DFT results

| formula | space group | method | result | measured |
|---|---|---|---|---|
| Cs3Pd2P4 | Amm2 | r2SCAN | mass density 3.76 g/cm³; ΔE vs. competing phases 101 meV atom⁻¹; cohesive energy Ec 3.17 eV atom⁻¹; electronic density of states at the Fermi level N(EF) 0.62 per eV per atom | - |
| Cs3Fe4S6 | C2/m, no. 12 | r2SCAN | mean atomic volume 25.9 A^3/atom | - |
| RaHgSe2 | Pmc21 | a Pourbaix diagram (r²SCAN+rVV10, with tabulated energies of ions and oxides) | maximum percentage of non-O, non-H atoms lost to dissolution or gas evolution at pH 7 from −0.7 to 0.7 V 75 %; Pilling–Bedworth ratio for the O-containing solids formed at the material's least stable point from −0.7 to 0.7 V at pH 7 0.0; largest thermodynamic driving force for aqueous decomposition at pH 7 over the −0.7 to 0.7 V potential window 0.60 eV atom⁻¹ | - |
| LiH6AsO6 | Pc | r²SCAN+rVV10 | calculated energy band gap 5.28 eV | - |
| BaS | Cmcm | r²SCAN+rVV10 | mass density 4.68 g/cm³; ΔE vs. competing phases 119 meV atom⁻¹; cohesive energy Ec 4.98 eV atom⁻¹ | BaS (Fm-3m): density 4.25 g/cm³ (given as specific gravity), cohesive energy 918 kJ/mol (heats of formation) |
| K5Tl3Gd2O10 | R-3m, no. 166 | r2SCAN | calculated energy band gap 1.07 eV | - |
| LaPd2Al3 | C2/m, no. 12 | r2SCAN | mass density 6.28 g/cm³; ΔE vs. competing phases 46 meV atom⁻¹; cohesive energy Ec 4.65 eV atom⁻¹; electronic density of states at the Fermi level N(EF) 0.45 per eV per atom | - |
| Ba2CoMnO6 | Cmc2_1, no. 36 | r²SCAN+U | net magnetic moment μ 0.00 Bohr magnetons per atom | - |